Computed values

We ran r2SCAN on F7MnNa2Zn in Imma and found that its maximum local spin moment is 3.750 μ_B.

When Co3S2Sn2 in R-3m (under biaxial strain of +0.5% in the (0001) plane) is calculated with PBEsol, the maximum local spin moment is 0.349 μ_B. Experiment gives unstrained Co3S2Sn2 (rhombohedral shandite-type kagome, R-3m) an ordered moment of 0.269 μB (for Co, 2 K, neutron powder diffraction).

When CdEu2P2 in Cmc2_1 is calculated with PBE+U, the maximum local spin moment is 6.730 μ_B.

When Ni4Si3SnV4 in P-43m (ε = -2.4% along [111], all other strain components zero) is calculated with PBE, the maximum local spin moment is 1.162 μ_B, the E_strained − E_unstrained is 7.107 meV/atom and the stress along the uniaxial loading direction (positive for tension) is -6.508 GPa.

We ran LAK on Li2MnN2 in P-3m1 (uniaxially strained by -1.5% along [1-100]) and found that its maximum local spin moment is 3.075 μ_B, its E_strained − E_unstrained is 2.071 meV/atom and its stress along the uniaxial loading direction (positive for tension) is -5.006 GPa.

When As5Cr3KO19 in Cm is calculated with r2SCAN, the maximum local spin moment is 2.240 μ_B.

We ran PBE on Cr2LaO6Y in R3 (pressurized to 5 GPa) and found that its maximum local spin moment is 2.500 μ_B.

We ran PBE on AgCrS2 in R3m (-1.5% uniaxial strain along [1-100]) and found that its maximum local spin moment is 3.206 μ_B. Experimentally, unstrained AgCrS2 (R3m) has an ordered moment of 2.66 μB (for Cr, 1.5 K, neutron powder diffraction).

When Cl2I2MnNi in Cm (uniaxially strained by +2.4% along [001]) is calculated with LDA, the maximum local spin moment is 4.368 μ_B, the E_strained − E_unstrained is 2.500 meV/atom and the stress along the uniaxial loading direction (positive for tension) is 1.457 GPa.

We ran LDA on AsCrNi in P-62m and found that its maximum local spin moment is 2.985 μ_B. Experiment gives it an ordered moment of 1.25 μB (powder, for Cr, neutron diffraction).

When AgCu2F7Mn in C2/m is calculated with PBE+U, the maximum local spin moment is 4.430 μ_B.

We ran PBE on MgLa4Mn in F-43m and found that its maximum local spin moment is 2.510 μ_B.